[HSE06] MgTe (magnesium telluride) (P42/mnm): average volume per atom = 35.2 A^3/atom [observed: MgTe (P63mc): volume 33.00 Å³/atom (diffraction)]
[r2SCAN] AgBiF4 (silver bismuth fluoride) (I41md): average volume per atom = 18.3 A^3/atom
[rigid-ion Morse (force field)] Ca2ZrO4 (Pbam): average volume per atom = 13.5 A^3/atom
[r2SCAN] Pd-Au-In compound Pd6Au5In (Immm): average volume per atom = 16.4 A^3/atom
[PET-OMat-S (machine-learned potential)] MoB (molybdenum boride) (P21/m): average volume per atom = 10.4 A^3/atom [observed: MoB (I41/amd): volume 10.23 Å³/atom (diffraction)]
[PBEsol] Ba3SrN2FBr (Pm): average volume per atom = 24.1 A^3/atom
[r2SCAN] Co2WGe2 (Fmmm): average volume per atom = 13.3 A^3/atom
[PBEsol] Y-Ru-Ag compound Y6Ru5Ag (Immm): average volume per atom = 19.5 A^3/atom
[r2SCAN+D3(BJ)] H4MnS2Cl2 (C2/m): average volume per atom = 16.4 A^3/atom
[r2SCAN] Ti4Pt2Si3Ge (Amm2): average volume per atom = 14.9 A^3/atom
[MACE-MPA-0 (machine-learned potential)] SrBiO3 (strontium bismuth oxide) (R-3): average volume per atom = 16.2 A^3/atom [observed: SrBiO3 (P21/c): volume 15.38 Å³/atom (diffraction)]
[PET-MAD-S 1.6 (machine-learned potential)] Cs2CaI2Cl2 (I4/mmm): average volume per atom = 46.5 A^3/atom
[r2SCAN+SOC] Ta-Rh compound Ta8Rh (I4/mmm): average volume per atom = 17.4 A^3/atom
[r2SCAN] Pb2Si7C (Cm): average volume per atom = 21.5 A^3/atom
[LDA] Pd3Cu (P63/mmc): average volume per atom = 13.4 A^3/atom
[r2SCAN] SrRh2O6 (strontium rhodium oxide) (P-31m): average volume per atom = 13.9 A^3/atom
[r2SCAN] Zr-Cu-Ga compound ZrCu2Ga (Fm-3m): average volume per atom = 14.8 A^3/atom
[PBEsol] V3CoNi2 (P4/mmm): average volume per atom = 11.4 A^3/atom
[PBEsol] Hf-Pt-Pd compound HfPt3Pd4 (Immm): average volume per atom = 15.2 A^3/atom
[PBEsol] SrBeSbH (P3m1): average volume per atom = 18.4 A^3/atom
[r2SCAN+D3(BJ)] 1T-Ta2CS2: average volume per atom = 15.9 A^3/atom
[HSE06] TaNbAs2Se2 (C2/c): average volume per atom = 18.6 A^3/atom
[r2SCAN] Ag2HfS2Te (C2/m): average volume per atom = 25.7 A^3/atom
[r2SCAN] MgCd2Hg2Te5 (magnesium cadmium mercury telluride) (Imm2): average volume per atom = 35.0 A^3/atom
[PET-OMat-S (machine-learned potential)] W-Rh compound WRh3 (Pmmn): average volume per atom = 14.4 A^3/atom [observed: WRh3 (P63/mmc): volume 14.00 Å³/atom (diffraction)]
[r2SCAN] La-Pd-Rh compound La2PdRh (Pm): average volume per atom = 24.5 A^3/atom
[PET-OMat-S (machine-learned potential)] Sr-Mg-In compound Sr8MgIn2 (Immm): average volume per atom = 42.3 A^3/atom
[optB88-vdW] Ba6Au3Sb2As (Immm): average volume per atom = 34.9 A^3/atom
[MACE-MPA-0 (machine-learned potential)] In3GaAl4Sb8 (indium gallium aluminum antimonide) (Pm): average volume per atom = 32.1 A^3/atom
[r2SCAN+D3(BJ)-ATM] Ta5Te2 (tantalum telluride) (I4/mmm): average volume per atom = 21.2 A^3/atom
[PBEsol] InNiO3 (Pnma) (remark: doubtful): average volume per atom = 10.0 A^3/atom
[PET-MAD-S 1.6 (machine-learned potential)] beta-LiSn (I41/amd): average volume per atom = 21.0 A^3/atom [observed: LiSn (P2/m): volume 20.53 Å³/atom (diffraction)]